DFT results

PBE predicts that dinickel silicide [P-62m, no. 189] has a K<sub>0</sub> of 194 GPa. Measurements on Ni2Si (Pbnm, Pnma) find a bulk modulus of 147 GPa (third-order Birch-Murnaghan fit to 75 GPa, X-ray diffraction).

r2SCAN predicts that GdTiNbN<sub>4</sub> [Cmc2<sub>1</sub>, no. 36] has a K<sub>0</sub> of 210 GPa.

r2SCAN gives CuAlGeS<sub>4</sub> [Imma, no. 74] a K<sub>0</sub> of 94 GPa.

r2SCAN+rVV10 predicts that CsPb<sub>2</sub>GaO<sub>6</sub> [C2/m, no. 12] has a K<sub>0</sub> of 52 GPa.

r2SCAN+rVV10 gives RbLiCrO<sub>4</sub> [P6<sub>3</sub>, no. 173] a K<sub>0</sub> of 36 GPa.

r2SCAN+rVV10 gives NaNbV<sub>2</sub>O<sub>8</sub> [Pmn2<sub>1</sub>, no. 31] a K<sub>0</sub> of 64 GPa.

r2SCAN+rVV10 predicts that RbNa<sub>3</sub>Pd<sub>2</sub>C<sub>4</sub> [P2<sub>1</sub>/m, no. 11] has a K<sub>0</sub> of 45 GPa.

r2SCAN gives cubic Fe₄NdP₁₂ [Im3̄] a K<sub>0</sub> of 165 GPa.

r2SCAN+rVV10 gives BaSiN<sub>2</sub> [C2/c, no. 15] a K<sub>0</sub> of 83 GPa.

PBE predicts that Ti<sub>2</sub>ZnN MAX phase has a K<sub>0</sub> of 140 GPa.

r2SCAN+rVV10 gives RbY<sub>2</sub>CuS<sub>4</sub> [Cmcm, no. 63] a K<sub>0</sub> of 61 GPa.

r2SCAN gives CuScS<sub>2</sub> [R3m, no. 160] a K<sub>0</sub> of 89 GPa.

r2SCAN+rVV10 predicts that HgCdS2 [R3m] has a K<sub>0</sub> of 62 GPa.

r2SCAN predicts that Pd<sub>2</sub>In<sub>3</sub> [P-3m1, no. 164] has a K<sub>0</sub> of 106 GPa.

r2SCAN gives Ni<sub>2</sub>MnSi [I4/mmm, no. 139] a K<sub>0</sub> of 188 GPa.

PBE predicts that Li2BaMg2Si2 [R-3m] has a K<sub>0</sub> of 40 GPa.

r2SCAN gives PaBr4 [I41/amd] a K<sub>0</sub> of 31 GPa.

r2SCAN gives EuCd2 [Imma] a K<sub>0</sub> of 40 GPa.

PBE predicts that Nb<sub>7</sub>Ga [Im-3m, no. 229] has a K<sub>0</sub> of 167 GPa.

r2SCAN gives HfTa<sub>2</sub>Ru<sub>2</sub>B<sub>2</sub> [Cmmm, no. 65] a K<sub>0</sub> of 260 GPa.

r2SCAN predicts that MgCu [Pm-3m, no. 221] has a K<sub>0</sub> of 77 GPa.

r2SCAN+rVV10 gives Bi<sub>2</sub>C<sub>40</sub>(CO<sub>3</sub>)<sub>3</sub> [R3, no. 146] a K<sub>0</sub> of 123 GPa.

r2SCAN predicts that B1 yttrium monotelluride has a K<sub>0</sub> of 66 GPa. When it is measured, the bulk modulus is 67 GPa (powder, high-pressure energy-dispersive XRD).

r2SCAN gives YRhGa [Pnma, no. 62] a K<sub>0</sub> of 118 GPa.